First-principles data

[DFT-r2SCAN] La₃BiO₆ in R3̄, no. 148 (remark: the crystal is unstable): energy cost of O₂ loss = 3.90 eV per molecule
[DFT-r2SCAN] CdBe2Se3 in Fdd2: net spin moment = 0.00 μB/atom
[DFT-r2SCAN] Y3Ir in Pnma, (031) surface: E_vac − E_F = 3.21 eV
[HSEsol] Ti₂VO₄ in Fdd2, no. 43: average volume per atom = 10.1 Å³ per atom
[DFT-r2SCAN] LaCu₃Ni₄O₁₂ in Im3̄, no. 204: net spin moment = 0.20 μB/atom
[r2SCAN+DMFT at 600 K with a fixed double counting, paramagnetic] Ti₆InSb in Pm3̄, no. 200: DMFT-calculated electronic gap of the paramagnet = 0.0 eV, mass enhancement m*/m from DFT+DMFT = 1.34, γ_DMFT per f.u. = 37.3 mJ/(mol K²), maximum DMFT instantaneous local moment √⟨m_z²⟩ = 1.66 μB, largest screened local moment along one axis from paramagnetic DMFT = 0.30 μB
[r2SCAN+DMFT at 600 K with a fixed double counting, paramagnetic] FeCo₃ in Fm3̄m, no. 225, double counting: fixed, bands: r2scan, kelvin: 600: DMFT-calculated electronic gap of the paramagnet = 0.0 eV, largest screened local moment along one axis from paramagnetic DMFT = 2.22 μB, maximum DMFT instantaneous local moment √⟨m_z²⟩ = 2.58 μB
[DFT-r2SCAN] CsSrPO₄ in P2₁/m, no. 11: G = 7 GPa, elastic modulus (E) = 21 GPa
[DFT-r2SCAN] TmNi₂Al₃ in P6/mmm, no. 191: average volume per atom = 15.3 Å³ per atom
[r2SCAN+rVV10] BiInO₄ in P2/c, no. 13: E_f = -1.36 eV/atom
[DFT-r2SCAN] SrCu₃Ru₄O₁₂ in Im3̄, no. 204: E_f = -1.29 eV/atom
[DFT-r2SCAN] ZrCrSi in Pnma, no. 62: average volume per atom = 16.4 Å³ per atom
[DFT-r2SCAN] Ni₅GaP in P4/mmm, no. 123: E_f = -0.45 eV/atom
[DFT-r2SCAN] Th₂N₂Te(103) surface in I4/mmm, no. 139: γ_surf = 0.88 J/m^2
[r2SCAN+U] K3V3O8 in P-3m1: G = 36 GPa, elastic modulus (E) = 90 GPa
[DFT-r2SCAN] cubic boron arsenide: net spin moment = 0.00 μB/atom
[r2SCAN+U] iron(II) pyrophosphate (Fe₂P₂O₇) in P2₁/c, no. 14: computed energy gap = 3.43 eV
[DFT-r2SCAN] LaCo₂Ga₅ in Immm, no. 71: volumetric mass density = 7.48 g/cm³, decomposition energy (negative if stable) = 25 meV/atom, cohesive energy = 3.86 eV/atom, Fermi-level density of states = 0.49 per eV per atom
[r2SCAN+rVV10] Na2PtTe2 in Cmc21: average volume per atom = 26.8 Å³ per atom
[DFT-r2SCAN] Al2Te3 in Cc: computed minimum direct band gap = 1.93 eV; vs observed: Al2Te3 (hexagonal, P63mc): band gap = 2.2 eV
[DFT-r2SCAN] TaNbTc2 in Fm-3m: net spin moment = 0.00 μB/atom
[DFT-r2SCAN] ditungsten boride (W₂B) in I4/mcm, no. 140, (101)-oriented surface: γ_surf = 3.50 J/m^2
[DFT-r2SCAN] tetragonal InTe in I4/mcm: volumetric mass density = 6.04 g/cm³, decomposition energy (negative if stable) = 93 meV/atom, cohesive energy = 2.72 eV/atom; vs observed: density = 6.29 g/cm³ (tetragonal)
[the RPA on formation and cohesion (on r2SCAN's orbitals)] HfTiRu₂ in Fm3̄m, no. 225: E_coh (RPA) = 6.80 eV/atom
[DFT-r2SCAN] andalusite (Al₂SiO₅): E_f = -3.21 eV/atom; vs observed: formation enthalpy = -2592 kJ/mol (298 K, NIST-JANAF thermochemical tables)
[DFT-r2SCAN] MnFe₂Sn₃(221) surface in Cmmm, no. 65: γ_surf = 1.07 J/m^2
[DFT-r2SCAN] ZnAlPS in R3m, no. 160: volumetric mass density = 3.22 g/cm³, decomposition energy (negative if stable) = -10 meV/atom, cohesive energy = 3.72 eV/atom
[DFT-r2SCAN] FeRh10B3 in Fm-3m: average volume per atom = 12.6 Å³ per atom
[r2SCAN+rVV10] MgHg₂Se₃ in Imm2, no. 44: G = 14 GPa, elastic modulus (E) = 38 GPa
[r2SCAN+U] LiCrVO₄ in Imma, no. 74 (remark: the magnetic order is undecided): largest site-resolved magnetic moment = 2.40 μB, spontaneous magnetization = 0.00 T, E(lowest non-FM order) − E(FM) = -16 meV per magnetic atom
[derived from r2SCAN and from the RPA on formation and cohesion (on r2SCAN's orbitals)] BiMoO₄ in Cmcm, no. 63: ΔE_f(RPA) − ΔE_f(DFT) = 0.108 eV/atom
[DFT-r2SCAN] magnesium hexafluorotitanate (MgTiF₆) in R3̄, no. 148: average volume per atom = 13.2 Å³ per atom